Simulation summary

[r²SCAN] Ni2SnBi in P3m1, #156: formation energy = -0.10 eV per atom
[PET-OMat-S+D3(BJ) (machine-learned potential)] BiInTe3 in R3m, #160: formation energy = -0.24 eV per atom
[HSE06] epsilon-Ti2N in P42/mnm: formation energy = -1.43 eV per atom; vs observed: formation enthalpy = -397.4 kJ/mol (handbook value quoted as experimental)
[PBEsol] IrAg2CuAl4 in P3m1, #156: formation energy = -0.29 eV per atom
[r²SCAN] Fe2Co2Sn in R-3m, #166: formation energy = -0.01 eV per atom
[PBEsol] Ag3AlF8 in C222, #21: formation energy = -1.85 eV per atom
[r2SCAN-L] Pb2Hg3Se2Te3 in C2/m, #12 (remark: doubtful: it includes the strain energy of another functional's geometry): formation energy = -0.22 eV per atom
[r²SCAN] ReMoPAs3 in Cm, #8: formation energy = -0.18 eV per atom
[r²SCAN] LiAgIn2Se4 in Aem2: formation energy = -0.75 eV per atom
[PET-OMat-S (machine-learned potential)] Hf2FeMg in P4/mmm, #123: formation energy = -0.03 eV per atom
[PBEsol] Lu3HfZn2Al6 in R3m, #160: formation energy = -0.44 eV per atom
[r2SCAN+SOC] Lu2AsTe in P-3m1 (remark: doubtful: it includes the strain energy of another functional's geometry): formation energy = -1.50 eV per atom
[TPSS] YV2O6 in P-31m (remark: doubtful: it includes the strain energy of another functional's geometry): formation energy = -2.71 eV per atom
[HSE06] TiAg in Pm-3m, #221: formation energy = 0.11 eV per atom; vs observed: TiAg (P4/nmm): formation enthalpy = -3.199 kJ/mol (powder, direct synthesis calorimetry)
[RPA@r2SCAN] RhPS in Pmn2_1, #31: formation energy = -0.81 eV per atom
[HSE06] Hf4FeGa in P4/mcc, #124: formation energy = -0.08 eV per atom